Computed values

formula, symmetry, system, functional, result, expt.
Ti2AlO, P63/mmc, -, DFT-r2SCAN, bulk modulus B 168 GPa, -
Co₃Be₁₃Al₂, No. 119, -, DFT-r2SCAN, mass per unit volume 3.78 g/cm³; signed distance to the hull of all other phases (positive above) 6 meV per atom; energy of cohesion 4.19 eV/atom; total density of states (TDOS) at EF 0.20 per eV per atom, -
CuAu₃Ga₂Al₂Te₈, No. 81, -, r²SCAN+rVV10, bulk modulus B 58 GPa, -
B₂₂P₃SeS₃, No. 164, -, DFT-r2SCAN, bulk modulus B 68 GPa, -
CaLuHf₂N₄, No. 74, (001) slab, DFT-r2SCAN, surface energy σ 1.33 J/m2, -
La2Cu2O5, C2/c, -, r²SCAN+U, cell volume per atom 13.0 Å³/atom, "La2Cu2O5 (Pbam): volume 12.44 Å³/atom (10 K, diffraction)"
LiCu₃Ti₂O₆, No. 12, -, r²SCAN+U, bulk modulus B 125 GPa, -
Zr₂H₃Se, No. 164, -, r²SCAN with the coupling to phonons, Sommerfeld constant γ from r2SCAN 4.80 mJ/(mol K²), -